DFT results

compound; symmetry; system; method; remark; result; experiment
SrRh2O6; P-31m; -; HISS; -; largest spin moment on one atom 0.835 μB; -
UFeAs2; P4/nmm; -; PBEsol; doubtful; largest spin moment on one atom 0.280 μB; -
Mn3WO6; R-3; -; Hartree-Fock; not the ground state; largest spin moment on one atom 4.524 μB; Mn3WO6 (Ni3TeO6-type, R3): ordered moment = 4.4 μB (for Mn, 5 K, neutron powder diffraction)
CdCoC2O6; R-3; -; PBEsol; -; largest spin moment on one atom 2.557 μB; -
K2RuO2F4; C2/m; N_O, sublattice concentration 1/8; PBEsol; doubtful: differences from other cells or methods may come from unequal k-meshes, smearings or other settings; largest spin moment on one atom 0.386 μB; -
orthorhombic CuGeO3; Pmma; -; r2SCAN; not the ground state; largest spin moment on one atom 0.687 μB; -
Ca2RuIrO6; C2/m; -; HSE06; doubtful; largest spin moment on one atom 1.584 μB; -
orthorhombic KNbO3; -; Si_O (6-fold site), sublattice concentration 1/18; HSE06; doubtful: differences from other cells or methods may come from unequal k-meshes, smearings or other settings; largest spin moment on one atom 0.711 μB; -
InCrBF6; P1; -; LDA; -; largest spin moment on one atom 3.889 μB; -
NaCaCrH6; F-43m; -; rVV10+SOC; -; "largest spin moment on one atom 2.742 μB; largest orbital moment on one atom, in size 0.013 μB"; -
CsCuF3(101); P4/mbm; 11.7 Å thick layer; r²SCAN+D3(BJ); -; largest spin moment on one atom 0.770 μB; -
Rb2CuCl2Br2; P2_1/c; -; PBEsol; doubtful: the k-mesh, or the interpolation on it, may be too coarse; largest spin moment on one atom 0.000 μB; -
ZrVI6; P-31m; -; PBEsol+SOC; not the ground state; "largest spin moment on one atom 2.424 μB; largest orbital moment on one atom, in size 0.031 μB"; -
RbNiBr3; P63/mmc; -; r2SCAN; not the ground state; largest spin moment on one atom 1.545 μB; -
MgZnV2O6; Amm2; -; DD-PBE0; -; largest spin moment on one atom 1.026 μB; -
ErH2O2Cl; P21/m; -; HLE17; -; largest spin moment on one atom 2.714 μB; -
MnAlSi(110); I4mm; 10.6 Å thick layer; optPBE-vdW; -; largest spin moment on one atom 1.956 μB; -
BaVRuO6(11-20); P312; 10.2 Å thick layer; PBEsol; not the ground state; largest spin moment on one atom 1.092 μB; -
SrCrF6(11-20); R-3m; 7.1 Å thick layer; MS0; -; largest spin moment on one atom 1.868 μB; -
β-Ge3N4; P6_3/m; Be_Ge, sublattice concentration 1/18; r2SCAN; -; largest spin moment on one atom 0.573 μB; -
Mg2VI6; P-31m; 2D slab, 2 layers thick; rVV10; -; largest spin moment on one atom 2.722 μB; -
CsVI3; P6_3/mmc; -; r2SCAN; not the ground state; largest spin moment on one atom 2.796 μB; ordered moment = 1.64 μB (CsNiCl3 type, for V, neutron diffraction)
MnNi2S6; C2/m; 2D slab, 2 layers thick; rVV10; -; largest spin moment on one atom 2.777 μB; -
ScInCrF6(100); C2; 5.8 Å thick layer; PBEsol+U; -; largest spin moment on one atom 3.771 μB; -